We ran LDA (VWN) on SnMoS4 (tin molybdenum sulfide) (P-6m2, no. 187) and found that its calculated energy gap is 0.00 eV.

We ran GLLB-SC on SiGe3O8 (C2) (-1.6% biaxial strain in the (010) plane) and found that its CBM effective mass is 0.58 m_0.

We ran PET-OMat-S (machine-learned potential) on face-centered cubic Ti and found that its K0 is 86 GPa. Experiment gives Ti (hcp alpha phase, P63/mmc) a bulk modulus of 114 GPa (compression experiment).

When AlB2 (aluminum boride) (P6/mmm, no. 191) (biaxial ε∥ = -3%, (0001) plane) is calculated with GGA-PBE (remark: without LO-TO splitting), the highest-frequency Γ mode without LO–TO splitting is 1097 cm-1. In experiments on unstrained AlB2 (hexagonal AlB2-type, P6/mmm), the highest zone-centre phonon is 980 cm⁻¹ (Raman scattering).

When Li8BaSrB4O12 (Cmmm) is calculated with PBE+D3(BJ), the harmonic mean of the directional hole effective masses is 2.362 m_0.

We ran GGA-PBE on ordered Sn0.5Ge0.5Se2 (I-4, no. 82) (biaxial ε∥ = +1.5%, (001) plane) and found that its out-of-plane strain ε⊥ for the (001) orientation is -1.556 %.

When Ca2MgNiO6 (calcium magnesium nickel oxide) (P4/mmm, no. 123) is calculated with BLYP (remark: doubtful: it includes the strain energy of another functional's geometry), the ΔEf is -1.90 eV atom⁻¹.

We ran r²SCAN on α-cristobalite SiO2 and found that its G_VRH is 42.48 GPa, its Young's modulus (Voigt–Reuss–Hill average) is 64.86 GPa, its C11 is 57.64 GPa, its C12 is 4.62 GPa, its C13 is -9.00 GPa and its C33 is 46.72 GPa. In experiments on it, the shear modulus is 39.1 GPa (Hill average of Brillouin-scattering elastic constants), the Young's modulus is 65 GPa (low cristobalite, 296 K), the C11 is 59.4 GPa (single crystal, Brillouin scattering), the C12 is 3.8 GPa (single crystal, Brillouin scattering), the C13 is -4.4 GPa (single crystal, Brillouin scattering) and the C33 is 42.4 GPa (single crystal, Brillouin scattering).

We ran BLYP on NaZnP (sodium zinc phosphide) (P63mc, no. 186) and found that its average volume per atom is 24.1 Å³ per atom.

We ran PET-MAD-S 1.6 (machine-learned potential) on intermetallic TaAl5 (P-3m1, no. 164) and found that its K0 is 114 GPa.

When SnSi3 (P3) is calculated with GGA-PBEsol (remark: doubtful: the gap is so narrow that the bands may be inverted), the harmonic mean of the directional hole effective masses is 0.186 m_0.

We ran HSE on Ru4GeSi (P-6m2) and found that its largest local magnetic moment (spin contribution) is 1.403 Bohr magnetons.

We ran GGA-PBE on Ta2S5 (C2/m) and found that its average volume per atom is 31.1 Å³ per atom.

When D019 WCo3 (P63/mmc, no. 194) is calculated with GGA-PBEsol, the density is 13.45 g/cm³, the average nearest-neighbor distance ⟨dNN⟩ is 2.463 Å, the unit cell dimension a is 5.044 Å, the length of lattice vector c is 4.043 Å and the average Co-site bond length (12 nearest neighbors) is 2.502 Å. Experiment gives it a = 5.12, c = 4.116 Å (quoted from experiment).

When Cr2MnPt3Ni2 (Cmmm) is calculated with LDA (remark: not the ground state; doubtful: it includes the strain energy of another functional's geometry), the ΔEf is 0.00 eV atom⁻¹.

When YSc2In2N5 (yttrium scandium indium nitride) (R3m, no. 160) (uniaxially strained by +0.75% along [1-100]) is calculated with GGA-PBEsol, the calculated energy gap is 0.67 eV.

We ran GGA-PBE on YIn2N3 (yttrium indium nitride) (Immm, no. 71) (remark: doubtful: the gap is so narrow that the bands may be inverted) and found that its harmonic mean of the directional hole effective masses is 0.463 m_0.

We ran MACE-MPA-0 (machine-learned potential) on NbTe4 (niobium telluride) (P4/mcc, no. 124) and found that its ΔEf is -0.39 eV atom⁻¹.

When Hf3S5Se (P3m1, no. 156) is calculated with PET-OMat-S+D3(BJ) (machine-learned potential) (remark: without LO-TO splitting), the highest-frequency Γ mode without LO–TO splitting is 332 cm-1.

We ran GGA-PBE on TiWN2 (titanium tungsten nitride) (P3m1, no. 156) and found that its DOS within ~0.2 eV of EF is 0.229 states/eV per atom and its average band velocity magnitude at EF is 2.480 10⁵ m/s.

We ran LDA on Pb2TiTaO6 (lead titanium tantalum oxide) (P4/mmm, no. 123) and found that its DOS within ~0.2 eV of EF is 0.271 states/eV per atom.

When CoNiSi4 (cobalt nickel silicide) (R-3m, no. 166) is calculated with LDA, the DOS within ~0.2 eV of EF is 0.203 states/eV per atom.

When 2H-MoTe2 (P63/mmc) (+2% biaxial strain in the (0001) plane) is calculated with HSE06@PBE, the calculated Eg (direct) is 1.326 eV. Experiment gives unstrained MoTe2 (P63/mmc) a smallest direct gap of 1.06 eV (spectroscopic ellipsometry).

We ran GGA-PBE on a sheet of ZrSeTe (+2% in-plane biaxial strain) and found that its CBM depth below vacuum is 4.82 eV.